Computed values

| Compound | Space group | System | Method | Average volume per atom [Å³ per atom] | measured |
|---|---|---|---|---|---|
| Hf6PtAl2 | P-62m | - | r²SCAN | 20.1 | - |
| ZrTi<sub>2</sub>N | Cmcm | without spin polarization | r²SCAN | 15.0 | - |
| Heusler Pd<sub>2</sub>HfAl | - | - | r²SCAN | 16.3 | - |
| CuGePSe | R3m | - | r²SCAN+rVV10 | 20.1 | - |
| Ag<sub>4</sub>Cd<sub>3</sub>Sn<sub>2</sub>Se<sub>9</sub> | P1 | - | r²SCAN+rVV10 | 27.7 | - |
| La<sub>3</sub>TeS<sub>2</sub> | P-3m1 | - | PBEsol | 27.0 | - |
| FeCo<sub>3</sub>B<sub>4</sub> | Pm | - | r²SCAN | 7.7 | - |
| Cu2ScTe3 | C2/m | - | r²SCAN+rVV10 | 24.7 | - |
| BaMg<sub>4</sub>Si<sub>3</sub> | P4/mmm | - | r²SCAN | 22.8 | volume 22.90 Å³/atom (293 K, diffraction) |
| K2Sn2Se5 | C2/c | - | r²SCAN+rVV10 | 29.6 | - |
| ordered Cd<sub>0.2</sub>Zn<sub>0.8</sub>Se | I-4m2 | - | r²SCAN+rVV10 | 23.5 | - |
| MgCdZn<sub>2</sub>S<sub>4</sub> | I-42m | - | r²SCAN+rVV10 | 21.4 | - |
| ScMg<sub>2</sub>Pt | Fm-3m | - | r²SCAN | 17.7 | - |
| Ag<sub>18</sub>Bi<sub>5</sub>WSe<sub>18</sub> | P1 | - | r²SCAN | 24.5 | - |
| Y<sub>2</sub>Zn<sub>2</sub>Te | P-6m2 | - | r²SCAN | 24.4 | - |
| Bi<sub>7</sub>RhBr<sub>8</sub> | P2<sub>1</sub>/c | - | r²SCAN+rVV10 | 32.4 | - |
| cubic BaFeO3 | Pm-3m | - | r²SCAN | 12.2 | BaFeO3 (R3m): volume 13.08 Å³/atom (293 K, diffraction) |
| CuCd<sub>2</sub>BSe<sub>4</sub> | I-42m | - | r²SCAN+rVV10 | 22.1 | - |
| Ba2TaNb4O9 | P4/mmm | - | r²SCAN | 13.4 | - |
| LuCuGa<sub>2</sub> | Cmcm | - | r²SCAN | 16.8 | - |
| Mo<sub>2</sub>IrB<sub>2</sub> | Pnnm | - | PBEsol | 11.1 | volume 11.20 Å³/atom (diffraction) |
| Li<sub>4</sub>Co<sub>3</sub>Ti<sub>3</sub>O<sub>7</sub>(TeO<sub>6</sub>)(TeO<sub>3</sub>) | Cm | - | r²SCAN+U | 10.9 | - |
| Hg<sub>8</sub>Cd<sub>7</sub>RhO<sub>16</sub> | C2/m | - | HSE06 | 16.2 | - |
| YOS | Cmce | - | r²SCAN | 16.6 | - |
| Bi4Sb3Te | P-3m1 | - | r²SCAN+rVV10 | 33.6 | - |
| Cu15AuSi8Se16S8 | P1 | - | r²SCANh | 19.7 | - |
| MgAlCrO<sub>4</sub> | Imma | - | r²SCAN | 9.9 | - |
| Bi<sub>2</sub>O<sub>2</sub>Se | I4/mmm | - | r²SCAN | 18.6 | volume 18.49 Å³/atom (diffraction) |
| Mg<sub>8</sub>V<sub>5</sub>O<sub>16</sub> | C2/m | - | r²SCAN+U | 10.2 | - |
| Y<sub>4</sub>CI<sub>5</sub> | C2/m | - | r²SCAN+rVV10 | 30.4 | - |
| Y<sub>6</sub>Ga<sub>2</sub>O | P2<sub>1</sub>/c | - | r²SCAN | 24.9 | - |
| Au2Sn3 | P63/mmc | - | r²SCAN | 24.3 | - |